* layered perovskite lanthanum dititanate [P2₁], on the r2SCAN structure: HSE06 with spin-orbit coupling calculated E_g^dir 4.49 eV; vs experiment: optical gap = 4.0 eV
* Ti3GeC2 [P63/mmc]: revPBE modulus of elasticity in shear (isotropic) 124 GPa, E_iso 299 GPa, isotropic Poisson's ratio 0.204, C11 342 GPa, C12 88.0 GPa, C13 85.2 GPa; vs experiment: shear modulus = 142 GPa (300 K, ultrasonic pulse echo), Young's modulus = 343 GPa (312 MAX phase), Poisson's ratio = 0.19
* chrysoberyl (beryllium aluminate), on the r2SCAN structure: G0W0 from r²SCAN calculated E_g^dir 10.03 eV; vs experiment: band gap = 9.0 eV (approximate value)
* Tm2S3 [Ia-3]: BLYP (remark: 4f levels left out) calculated E_g^dir 2.42 eV
* L12 Pd₃Y: r²SCAN+D3 atomic volume 16.8 A^3/atom; vs experiment: volume = 16.89 Å³/atom (diffraction)
* copper aluminate spinel: vdW-DF2 m_spin(Cu) 0.60 Bohr magnetons
* YbFe2O4 [R-3m]: r²SCAN+rVV10 v_L 5.80 km/s, shear sound velocity 2.79 km/s, characteristic Debye temperature Θ 406 K
* cubic cadmium fluoride: MS2 modulus of elasticity in shear (isotropic) 32.5 GPa, E_iso 88.7 GPa, isotropic Poisson's ratio 0.364, C11 184 GPa, C12 71.3 GPa, C13 71.3 GPa; vs experiment: shear modulus = 33 GPa, Poisson's ratio = 0.358 (fluorite, 295 K, Hill average of single-crystal constants, ultrasonic pulse), C11 = 186 GPa (fluorite, single crystal, 300 K, ultrasonic), C12 = 66.74 GPa